Computed values

compound & symmetry & system & functional & remark & result & expt. \\
\hline
MgAgSb & F-43m & - & r2SCAN+D4 & - & DOS within ~0.4 eV of E$_{F}$ 0.117 states/eV per atom & - \\
HfTiRuZn & I4/mmm, No. 139 & - & HSE06 & - & DOS within ~0.2 eV of E$_{F}$ 0.234 states/eV per atom; VRH shear modulus G 84.71 GPa; E$_{VRH}$ 216.3 GPa; C11 300.4 GPa; C12 101.2 GPa; C13 115.3 GPa & - \\
CuAuCdGeTe$_{4}$ & I-4, No. 82 & on the lattice of CuAuCdSiTe4 & HSE06 & - & computed minimum direct band gap 0.408 eV & - \\
Hf$_{2}$TiTaN & P4/mmm, No. 123 & - & SevenNet-0 (machine-learned potential) & - & incompressibility 146 GPa & - \\
Ba$_{2}$CaSrNb$_{2}$O$_{9}$ & P-3m1, No. 164 & - & HSE06 & - & largest normal-mode wavenumber at the simulation cell's Brillouin-zone center 850.7 cm^-1 & - \\
Na$_{2}$MgZrS$_{4}$ & P2/m, No. 10 & - & SevenNet-l3i5 (machine-learned potential) & - & atomic volume 21 A^3/atom & - \\
AgIn$_{2}$PS$_{2}$ & I-4m2, No. 119 & on the lattice of AgIn2AsS2 & HSE06 & - & computed band gap 1.1 eV & - \\
wurtzite zinc selenide & - & -1.5% biaxial strain in the (10-10) plane & r²SCAN & without LO-TO splitting & highest phonon wavenumber at q = 0 (without LO–TO splitting) 224 cm^-1 & unstrained ZnSe (zinc blende, F-43m): highest zone-centre phonon 205 cm⁻¹ (powder, 300 K, Raman scattering) \\